DFT results

With DFT-PBEsol, we obtain for Ni<sub>2</sub>Ti<sub>2</sub>Zn<sub>3</sub> (C2/m) a density of states within about 0.2 eV of the Fermi energy of 0.665 states/eV per atom. With mBEEF, we obtain for Ti2TaMn3 (P4/mmm) a density of states within about 0.2 eV of the Fermi energy of 0.963 states/eV per atom. With DFT-r2SCAN, we obtain for AgCdNi<sub>2</sub>Sc<sub>4</sub> (R-3m) a density of states within about 0.2 eV of the Fermi energy of 0.683 states/eV per atom, a G<sub>Hill</sub> of 32.19 GPa, a Hill Young's modulus E<sub>H</sub> of 86.92 GPa, an elastic stiffness constant C<sub>11</sub> of 140.9 GPa, an elastic stiffness constant C<sub>12</sub> of 76.75 GPa and an elastic stiffness constant C<sub>13</sub> of 72.66 GPa. Calculations on BiTe (bismuth monotelluride) (P6<sub>3</sub>/mmc) with DFT-HSE06 (remark: doubtful) yield a density of states within about 0.2 eV of the Fermi energy of 0.463 states/eV per atom. With DFT-HSE06, we obtain for ordered InP<sub>0.5</sub>Sb<sub>0.5</sub> (P-4m2) (under 6 GPa) a density of states within about 0.2 eV of the Fermi energy of 0.324 states/eV per atom and a mean carrier speed at the Fermi energy of 11.62 10⁵ m/s. With r2SCAN+SOC, we obtain for AgCu<sub>4</sub>Mg<sub>3</sub>Zn (Fmm2) a density of states within about 0.2 eV of the Fermi energy of 0.274 states/eV per atom. Calculations on Al<sub>3</sub>Ir<sub>2</sub>Mn (P4/mmm) ((110) in-plane biaxial strain of -2.4%) with DFT-r2SCAN yield a density of states within about 0.2 eV of the Fermi energy of 0.290 states/eV per atom, a spin polarisation in the vicinity of the Fermi level of 2.84 % and a maximum spin magnetic moment on a single atom of 2.816 μB. With DFT-r2SCAN, we obtain for Ni (nickel) (R-3m) a density of states within about 0.2 eV of the Fermi energy of 1.067 states/eV per atom, a mean carrier speed at the Fermi energy of 3.069 10⁵ m/s, a spin polarisation in the vicinity of the Fermi level of -72.97 %, a G<sub>Hill</sub> of 104.1 GPa, a Hill Young's modulus E<sub>H</sub> of 268.8 GPa and an elastic stiffness constant C<sub>11</sub> of 380.4 GPa. Experiment gives Ni (Fm-3m) a shear modulus of 78.5 GPa (mean of published measurements) and a Young's modulus of 199.5 GPa (293 K, unmagnetised, soft). With DFT-PBEsol, we obtain for Ta5Nb3 (P4/mmm) (+1.5% biaxial strain in the (001) plane, other dimensions held) a density of states within about 0.2 eV of the Fermi energy of 1.481 states/eV per atom and an average in-plane stress (tensile positive) of 6.319 GPa. Calculations on Ag<sub>5</sub>Zr (P4/mmm) with WC yield a density of states within about 0.2 eV of the Fermi energy of 0.481 states/eV per atom. Calculations on CoFeNiPd (P2/m) (+1% biaxial strain in (001), no Poisson relaxation) with DFT-PBEsol yield a density of states within about 0.2 eV of the Fermi energy of 0.947 states/eV per atom, a mean carrier speed at the Fermi energy of 3.120 10⁵ m/s, a spin polarisation in the vicinity of the Fermi level of -68.09 %, a maximum spin magnetic moment on a single atom of 2.825 μB, an E<sub>strain</sub> of 3.474 meV/atom and an average in-plane stress (tensile positive) of 4.957 GPa. With DFT-r2SCAN, we obtain for MnCo2In (Fm-3m) a density of states within about 0.2 eV of the Fermi energy of 0.991 states/eV per atom, a mean carrier speed at the Fermi energy of 3.013 10⁵ m/s, a spin polarisation in the vicinity of the Fermi level of -57.12 %, a G<sub>Hill</sub> of 68.79 GPa, a Hill Young's modulus E<sub>H</sub> of 173.6 GPa and an elastic stiffness constant C<sub>11</sub> of 172.1 GPa. With DFT-r2SCAN, we obtain for TiTa4Re5 (P4/mmm) (on the lattice of TiTa4Mn5) a density of states within about 0.2 eV of the Fermi energy of 0.434 states/eV per atom, a G<sub>Hill</sub> of 208.0 GPa, a Hill Young's modulus E<sub>H</sub> of 545.6 GPa, an elastic stiffness constant C<sub>11</sub> of 780.4 GPa, an elastic stiffness constant C<sub>12</sub> of 330.8 GPa and an elastic stiffness constant C<sub>13</sub> of 332.8 GPa. Calculations on Ba<sub>6</sub>MgO<sub>2</sub>Pb (Fm-3m) ((001) in-plane biaxial strain of +1%) with DFT-HSE06 yield a density of states within about 0.2 eV of the Fermi energy of 0.820 states/eV per atom, an E<sub>strain</sub> of 0.677 meV/atom and an average in-plane stress (tensile positive) of 0.354 GPa. With OFR2, we obtain for L12 Pt3In (Pm-3m) (-1.6% uniaxial strain along [110]) a density of states within about 0.2 eV of the Fermi energy of 0.734 states/eV per atom, a mean carrier speed at the Fermi energy of 4.047 10⁵ m/s, an E<sub>strain</sub> of 2.864 meV/atom and a uniaxial stress σ (positive in tension) of -3.808 GPa. Calculations on AgCo<sub>7</sub> (Fm-3m) with DFT-r2SCAN yield a density of states within about 0.2 eV of the Fermi energy of 0.931 states/eV per atom, a spin polarisation in the vicinity of the Fermi level of -68.01 % and a maximum spin magnetic moment on a single atom of 1.970 μB. With HSEsol, we obtain for Pt<sub>3</sub>S<sub>3</sub>Se<sub>2</sub>Te (Cm) ((001) in-plane biaxial strain of -1.6%) a density of states within about 0.2 eV of the Fermi energy of 0.107 states/eV per atom. With WC, we obtain for ordered In<sub>0.5</sub>Ga<sub>0.5</sub>Bi (Pmm2) (same cell size and shape as InGaSb<sub>2</sub>) a density of states within about 0.2 eV of the Fermi energy of 0.406 states/eV per atom and a mean carrier speed at the Fermi energy of 10.02 10⁵ m/s. With rVV10, we obtain for TaS<sub>2</sub> (tantalum disulfide) (Fmm2) a density of states within about 0.2 eV of the Fermi energy of 0.817 states/eV per atom and a mean carrier speed at the Fermi energy of 2.477 10⁵ m/s. Calculations on Ni<sub>6</sub>SiTi (P4/mmm) (same cell size and shape as VNi<sub>6</sub>Si) with MS0 yield a density of states within about 0.2 eV of the Fermi energy of 0.465 states/eV per atom. Calculations on Ti3Sn (Cmcm) (+3.38% shear strain between [100] and [010]) with r2SCAN+SOC yield a density of states within about 0.2 eV of the Fermi energy of 0.933 states/eV per atom. With MS-PBEl, we obtain for CoCrMn<sub>2</sub> (Fm-3m) (remark: doubtful) a density of states within about 0.2 eV of the Fermi energy of 0.412 states/eV per atom, a mean carrier speed at the Fermi energy of 3.087 10⁵ m/s, a spin polarisation in the vicinity of the Fermi level of 78.57 % and a maximum spin magnetic moment on a single atom of 3.182 μB. With DFT (LDA), we obtain for B<sub>2</sub>LaRe<sub>2</sub> (I4/mmm) a density of states within about 0.2 eV of the Fermi energy of 0.486 states/eV per atom. Calculations on LaRhSiP (P4/nmm) with DFT (LDA) yield a density of states within about 0.2 eV of the Fermi energy of 0.406 states/eV per atom. With r2SCAN+rVV10, we obtain for IrW (Cmmm) (+3% [001]/[100] shear strain) a density of states within about 0.2 eV of the Fermi energy of 0.699 states/eV per atom and a mean carrier speed at the Fermi energy of 4.137 10⁵ m/s. With BEEF-vdW, we obtain for Au<sub>4</sub>Mg<sub>3</sub>Mn (I4/mmm) a density of states within about 0.2 eV of the Fermi energy of 0.344 states/eV per atom, a spin polarisation in the vicinity of the Fermi level of -12.61 % and a maximum spin magnetic moment on a single atom of 4.014 μB. With DFT-PBEsol, we obtain for AgGeZr (I4/mmm) (same cell size and shape as ZrCuGe) a density of states within about 0.2 eV of the Fermi energy of 0.258 states/eV per atom. With rVV10, we obtain for WCo3 (P-6m2) a density of states within about 0.2 eV of the Fermi energy of 1.150 states/eV per atom, a mean carrier speed at the Fermi energy of 2.711 10⁵ m/s, a spin polarisation in the vicinity of the Fermi level of -31.74 %, a maximum spin magnetic moment on a single atom of 1.723 μB and a local orbital moment on the most magnetic species of 0.105 μB. Calculations on LaNi2Ge (Cmcm) (+0.8% biaxial strain in the (001) plane) with DFT-PBEsol yield a density of states within about 0.2 eV of the Fermi energy of 0.745 states/eV per atom, an E<sub>strain</sub> of 0.914 meV/atom and an average in-plane stress (tensile positive) of 1.122 GPa. With DFT-PBEsol, we obtain for CaYLi2Sn2 (P-3m1) a density of states within about 0.2 eV of the Fermi energy of 0.446 states/eV per atom. With r2SCAN+rVV10, we obtain for PtS<sub>2</sub>TaTe<sub>2</sub> (P2/m) a density of states within about 0.2 eV of the Fermi energy of 0.610 states/eV per atom. With DFT-PBEsol, we obtain for BaNi<sub>2</sub>Sn<sub>2</sub>Sr (Cm) ((001) in-plane biaxial strain of +1.5%) a density of states within about 0.2 eV of the Fermi energy of 0.565 states/eV per atom, an E<sub>strain</sub> of 2.408 meV/atom and an average in-plane stress (tensile positive) of 1.045 GPa.